Crystal; Symmetry; Case; Functional; Result; experimental value
Cd2ZnSe2Te; Immm; -; DFT-PBEsol; mean atomic volume 22 Å³/atom; -
CrSi2 (chromium disilicide); I4/mmm; -; PET-OMat-S (machine-learned potential); θD from the mean sound velocity 814.6 K; CrSi2 (P6222): Debye temperature = 793 K (single crystal, from elastic constants, from the single-crystal elastic constants of Nakamura)
zinc-blende GaP; F-43m; -; DFT-PBE; formation energy -0.4 eV atom⁻¹; formation enthalpy = -100.4 kJ/mol, or -0.5203 eV/atom (zincblende, 298.15 K)
AlAgOSe; Pmm2; at 1.5 GPa; PBE+D3(BJ); "maximum distance from Ag to its first-shell neighbors 2.902 Å; change in cell volume -11.42 %"; -
AlSc2Y2N5; Cm; uniaxially strained by -3.6% along [100], zero transverse strain; DFT-PBEsol; computed Eg 0.3 eV; -
LaAuAl; P63/mmc; -; DFT-r2SCAN; mean atomic volume 24 Å³/atom; -
NiCoFe2; I4/mmm; -; DFT-PBE; "average DOS within approximately ±0.2 eV of the Fermi level 1.018 states/eV per atom; average vF 2.882 10⁵ m/s; degree of spin polarisation around EF -63.20 %; largest atomic spin magnetic moment 2.626 μ_B"; -
Al2InAs3; P3m1; under biaxial strain of -3% in the (0001) plane, other dimensions fixed; PBEsol0; computed direct gap Eg,dir 2.392 eV; -